Simulation summary

ZnVAlO4 in Imma, neutral vanadium on the Zn site, 28-atom simulation cell, with respect to the elemental phases
functional: hybrid DFT (HSE06)
remark: doubtful: it includes the strain energy of another functional's geometry
defect formation enthalpy ΔH_f: -1.10 eV

ErCrO3 in Pnma
functional: DFT (PBEsol)
calculated band gap E_g: 0.00 eV
experiment: optical gap 3.28 eV (from a Tauc plot for a direct gap, at an unstated temperature, by diffuse reflectance, on a powder)

CrN2 in P-6m2
functional: DFT (r2SCAN)
lattice parameter a: 2.707 Å
lattice parameter c: 3.678 Å

NiCu2Al in P4/mmm, Hg-on-Al substitution (Hg_Al), on 1 of 8 sublattice sites
functional: PET-OMat-S (machine-learned potential)
energy of substitution: 1.85 eV

ZnSnSb2 in I-42d, P-on-Zn substitution (P_Zn), on 1 of 8 sublattice sites
functional: hybrid DFT (HSE06)
calculated HOMO-LUMO gap: 0.000 eV

scrutinyite-type SnO2, Y-on-Sn substitution (Y_Sn), on 1 of 8 sublattice sites
functional: DFT (PBEsol)
net spin magnetization integrated over the cell: 1 μB
maximum local spin moment: 0.130 μB

elpasolite-type Rb2NaAlF6, As-on-Al substitution (As_Al), on 1 of 4 sublattice sites
functional: DFT (r2SCAN)
calculated largest eigenvalue gap in the neighborhood of the Fermi level: 5.549 eV
calculated HOMO-LUMO gap: 5.549 eV

TaNb2MoSe8 in Pmm2, neutral Se-site vacancy (V_Se) (site 1 of 4), supercell size: 24 atoms
functional: rev-vdW-DF2
near-Fermi-level density of states (DOS, window half-width ≈ 0.4 eV): 0.506 states/eV per atom